DFT results

compound  symmetry  case  method  calculated band gap [eV]  expt.
Nb$_{2}$C (diniobium carbide)  P-3m1  uniaxial strain ε = -1.2% along [0001]  HSE06  0.00  unstrained NbC0.5 (alloy, orthorhombic): band gap 0 eV (a metal, no gap)
cuprite (copper(I) oxide)  -  (111) biaxial strain, ε$_{∥}$ = +3%, ε$_{⊥}$ = 0  LDA (VWN)  0.40  unstrained Cu2O (cuprite, Pn-3m): band gap 2.2 eV
SiCN2  Pmn21  -  HSE06  2.78  -
CaInN  P4/nmm  -  HSE12s  0.00  -
Hf2TiCN2  Imm2  -  r2SCAN  0.00  -
ScHf3N4  Cmmm  on the lattice of ScTi3N4  HSE06  0.00  -
La4LuSc3O12  P-1  -  DD-RSH-CAM  7.44  -
BaTeO$_{3}$ (barium tellurite)  P2$_{1}$/m  -  HSE06  3.87  band gap 3.7 eV (powder, diffuse reflectance)
Pb$_{3}$Si$_{4}$Ge$_{7}$  R3m  -  r2SCAN  0.00  -
PbTe (lead telluride)  P6$_{3}$/mmc  (11-20) biaxial strain, ε$_{∥}$ = +2.4%, ε$_{⊥}$ = 0  LC-ωPBE+SOC  3.24  unstrained PbTe (rock salt, Fm-3m): band gap 0.32 eV (300 K)
Sc$_{2}$Pd$_{3}$Pt  R-3m  -  LAK  0.00  -
Ba2CaS3  Immm  on the lattice of Ba2SrS3  r2SCAN  2.63  -
Ga$_{8}$PAs$_{5}$Sb$_{2}$  R3m  with the lattice vectors of Al$_{8}$PAs$_{5}$Sb$_{2}$  HSE06  0.30  -
Rh$_{3}$Ir  Pm-3m  uniaxial strain ε = -3% along [001]  PBEsol+DMFT  0.00  -
Mg$_{2}$SnO$_{4}$ (magnesium orthostannate)  Pbam  with the lattice vectors of Cd$_{2}$SnO$_{4}$  HSE06  3.61  -
Hg2SeTe  R3m  +1.5% biaxial strain in the (11-20) plane  r2SCAN  0.00  -
Rb$_{2}$SeBr$_{4}$I$_{2}$  C2/m  -  GW (G0W0 from HSE06)  2.82  -
Mo$_{2}$IrRh  I4/mmm  -  HSE06  0.00  -
CsBaBi  P4/nmm  -  PBE0+SOC  1.23  -
Ruddlesden-Popper strontium orthotitanate  -  -  DSH  4.69  band gap 3.25 eV (powder, photoelectrochemical photocurrent spectrum)
Si$_{3}$CSn$_{2}$  Imm2  biaxial ε$_{∥}$ = +1.5%, (100) plane  HSE06  0.00  -
TaMo$_{2}$SiC$_{4}$  P3m1  -  r2SCAN  0.00  -
Zr2TiSn  P4/mmm  -  HSE06  0.00  -
Al$_{4}$NPAs$_{2}$  I-4  -  PBE0  2.25  -